Calculated properties

With r2SCAN+rVV10, we obtain for the Mössbauer signal from 237Np nuclei in Cl6 Np1 (R-3) a Np Mössbauer shift δ (w.r.t. NpAl2) of -44 mm/s.
Calculations on Al3 Ca5 (I4/mcm) with r2SCAN (remark: metallic, and in good metals electrons carry most of the heat) yield a Pugh's ductility index (B/G) of 1.69, a speed of sound (longitudinal) of 5.40 km s⁻¹, a shear sound velocity of 3.11 km s⁻¹, an average speed of sound of 3.45 km s⁻¹, a Debye temperature TD of 326 K and a lower limit of lattice thermal conductivity of 0.65 W/(m·K).
With r2SCAN+rVV10, we obtain for Br2 F1 Ga1 (Pnna) an energy separation ΔE to the next valence band of 0.00 eV.
Calculations on Ca2 In1 O1 Sc1 (P4/mmm) with r2SCAN yield a solar absorptance αs (opaque) of 53 %, a T_lum (film thickness 10 nm) of 30 %, a width of the photon-energy range with hyperbolic dispersion of 0.00 eV and an interband ε2 averaged over 800–2500 nm of 19.
Calculations on S4 Sr2 V1 (Pnn2) with r2SCAN+rVV10 yield an electron effective mass for density of states calculations of 5.0 m₀, an effective density of states at the conduction band edge at 300 K of 2.8e+20 per cm³, an E(next same-spin CB) − E(lowest CB) of 0.00 eV, an absolute energy difference between the majority- and minority-spin conduction band edges of 0.65 eV, an effective mass of holes of 8.0 m₀ and a valence-band density-of-states effective mass of 6.9 m₀.
With r2SCAN, we obtain for Ni2 Pt1 (Fmm2) an absolute local spin moment on Pt including SOC of 0.36 μB and a total spin moment M_spin with spin–orbit coupling (SOC) of 1.98 μB per formula unit.
With r2SCAN+U+rVV10, we obtain for Br6 Mg1 Rb1 Ti1 (C2/c) a 4p-projected electron count per Rb site in the occupied bands of 6.0, an occupied Rb 4p band center relative to the valence band maximum of -10.12 eV, a 3d-projected electron count per Ti site in the occupied bands of 2.4, an occupied Ti 3d band center relative to the valence band maximum of -2.07 eV, a 4p-projected electron count per Br site in the occupied bands of 5.6 and an occupied Br 4p band center relative to the valence band maximum of -2.40 eV.
With r2SCAN, we obtain for HfNbV4 (F-43m) a reflectance at a wavelength of 450 nm of 64 %, a reflectance at a wavelength of 550 nm of 65 %, a reflectance at a wavelength of 633 nm of 63 % and a reflectance at a wavelength of 650 nm of 62 %.
Calculations on Sc1 Te8 Zr4 (R-3m) with r2SCAN+rVV10 yield a worst-axis ρ0λ of 59.9 ×10⁻¹⁶ Ω m².
Calculations on Au2 Ho2 Sn1 (P42/mnm) with r2SCAN yield a ħω_p (intraband, unscreened) of 3.34 eV, a smallest principal Drude plasma energy ħω_p of 2.82 eV, a ħω of the lowest plasmon of 14.09 eV, a solar absorptance αs (opaque) of 37 %, a T_lum (film thickness 10 nm) of 20 % and a width of the photon-energy range with hyperbolic dispersion of 0.00 eV.
Calculations on Ca3(BO3)2 (R-3c) with HSE06 yield a calculated Eg (direct) of 6.77 eV and a calculated energy gap including spin-orbit interaction of 6.75 eV.
With r2SCAN, we obtain for Ir1 Ru1 V2 (Amm2) a heat of formation of -0.45 eV atom⁻¹.
Calculations on KNiH9C2O10 (P-1) with r2SCAN+U yield an average spin moment per Ni atom including induced moments of 2 μB.
Calculations on Ni2 Sc2 Zr3 (C2/m) with r2SCAN yield a N(EF) of 1.01 per eV per atom.
Calculations on C38H28N2O8 (P-1) with r2SCAN+rVV10 shifted to the HSE06 gap yield a n(0) of 1.79, an optical dielectric constant of 3.20, an index of refraction n for 589 nm light of 1.85, a Δn (long-wavelength limit) of 0.208, a birefringence Δn at 589 nm of 0.237 and an Abbe number of 19.
Calculations on Pd3 Se6 Te2 (R-3) with r2SCAN yield a mean atoms-in-molecules (AIM) basin volume for Pd of 17.5 Å^3, a mean atoms-in-molecules (AIM) basin volume for Te of 25.9 Å^3 and a mean atoms-in-molecules (AIM) basin volume for Se of 25.6 Å^3.
Calculations on Rh3 Zn2 Zr3 (P63/mcm) with r2SCAN yield a real part of the dielectric function at 633 nm of -3.1 and an imaginary part of the dielectric function at 633 nm of 21.
With r2SCAN, we obtain for Am1 K1 O6 Ra1 W1 (F-43m) a heat of formation of -2.76 eV atom⁻¹.
With r2SCAN+rVV10, we obtain for RbAgThS3 (Cmcm) a bulk modulus K of 35 GPa.
With r2SCAN, we obtain for LaNiP (P63/mmc) an interband ε2 averaged over 800–2500 nm of 16.
Calculations on Cs3 Na1 Te2 (Ibam) with HSE06 yield a calculated Eg (direct) of 2.71 eV, a calculated energy gap including spin-orbit interaction of 2.49 eV and a calculated smallest direct gap including spin–orbit coupling (SOC) of 2.54 eV.
With r2SCAN shifted to the HSE06 gap, we obtain for C1 F1 La1 N2 (P21/m) a principal index of refraction at λ = 589 nm with vibration direction 41° from c of 1.83, a refractive index along the b axis at 589 nm of 1.85 and a n(589 nm) at 27° from the a axis of 2.43.
With r2SCAN+rVV10, we obtain for Tl(NO3)3·3H2O (R-3) a volume of 9.5 Å³ per atom. Experimentally, it has a volume of 9.98 Å³/atom (diffraction).
Calculations on Br4 H2 Sc1 Y1 (P-6m2) with r2SCAN+rVV10 yield a hull distance of 17 meV atom⁻¹, an atomization energy per atom of 4.02 eV atom⁻¹ and a ρ of 4.57 g/cm^3.